WSSe (space group Imm2), isolated sheet, number of layers: 2 by PBE+D3(BJ) -> calculated lowest direct band-gap energy E_dir 1.494 eV [observed: WSSe (alloy, P63/mmc): optical gap 1.77 eV (1 layer, micro-photoluminescence peak)]
NaBiSe2 (space group R3m), (11-20) surface plane, 7.4-Å-thick slab by DFT (PBEsol) -> IP 5.15 eV
ordered AlTe0.5Se0.5 (space group R3m), isolated sheet, number of layers: 2 by DFT-LDA -> energy of cleavage 0.15 J/m²
MgCd3O4 (space group Amm2), (010) surface, 13.0 Å film by PBE+D3(BJ) -> calculated lowest direct band-gap energy E_dir 0.599 eV